compound  space group  experiment  functional  result
D022 TiAl3  -  a = 3.848 Å (tetragonal)  HSE06  a 3.810 angstrom; lattice parameter c 8.616 angstrom
CrB-type NiB  -  a = 2.925, b = 7.396, c = 2.966 Å (diffraction, on the paper's own axes)  PBE0  a 2.874 angstrom; b-axis length 7.334 angstrom; lattice parameter c 2.970 angstrom
palmierite-type Ba3V2O8  -  a = 5.78, c = 21.34 Å (single crystal, 298 K)  r2SCAN+D4  a 5.772 angstrom; lattice parameter c 21.295 angstrom
hexagonal YSi2  P6/mmm  a = 3.83, c = 4.14 Å (diffraction)  r2SCAN+D3  a 4.045 angstrom; lattice parameter c 3.970 angstrom
ErAu2  I4/mmm  a = 3.665, c = 8.932 Å (CaC2 type)  SCAN  a 3.658 angstrom; lattice parameter c 8.850 angstrom
tetragonal ScAg2  I4/mmm  a = 3.519, c = 8.992 Å (MoSi2 type)  vdW-DF2  a 3.677 angstrom; lattice parameter c 9.165 angstrom
C15 GdPt2  -  a = 7.635 Å (MgCu2 type, X-ray diffraction)  rVV10  a 7.797 angstrom
cubic Cs2AgInCl6  -  a = 10.469 Å (213 K, diffraction)  PBE0  a 10.596 angstrom
Ce15B8N25  R-3c  a = 14.5, c = 21.155 Å (diffraction)  RPBE  a 14.277 angstrom; lattice parameter c 21.045 angstrom
tetragonal Nd10OSe14  I41/acd  a = 15.598, c = 20.629 Å (293 K, diffraction)  AM05  a 15.536 angstrom; lattice parameter c 20.525 angstrom
Nb5Ge3  I4/mcm  a = 10.14, c = 5.15 Å (W5Si3 type)  PBE  a 10.221 angstrom; lattice parameter c 5.165 angstrom
trigonal SrCd2Sb2  P-3m1  a = 4.709, c = 7.822 Å (diffraction)  r2SCAN-L  a 4.770 angstrom; lattice parameter c 7.870 angstrom